Calculated properties

## ordered In0.5Al0.5As in #1, neutral arsenic vacancy (VAs) (site 1 of 6), 24 atoms per supercell
GGA-PBEsol results
remark: doubtful
net spin moment of the cell: 0.051 μB
largest spin moment on one atom: 0.004 μB

## (100) rutile VO2 surface in #136, 11.3 Å thick
GGA-PBE results
remark: doubtful: it includes the strain energy of another functional's geometry
surface energy: 0.59 J/m²

## (001) anatase HfO2 surface, 13.2 Å thick
PW91 results
remark: doubtful: it includes the strain energy of another functional's geometry
surface energy: 1.27 J/m²

## InGaAs2 in P3m1, (11-20) surface, 8.4 Å film
GGA-PBE results
electron affinity: 4.00 eV

## NbLuO4 in #13
GGA-PBE results
hole mass (harmonic mean over directions): 1.764 m_e

## CoMnSi in #62
PET-OMat-S (machine-learned potential) results
volume: 11.9 Å³ per atom
expt.: volume 12.27 Å³/atom (diffraction)

## LaY in R3m, (11-20) surface, 5.5 Å film
GGA-PBE results
surface energy: 0.92 J/m²

## YNiC2 in Amm2, Pd substituting for Ni, 1 in 8
GGA-PBEsol results
density of states within about 0.4 eV of the Fermi level: 0.311 states/eV per atom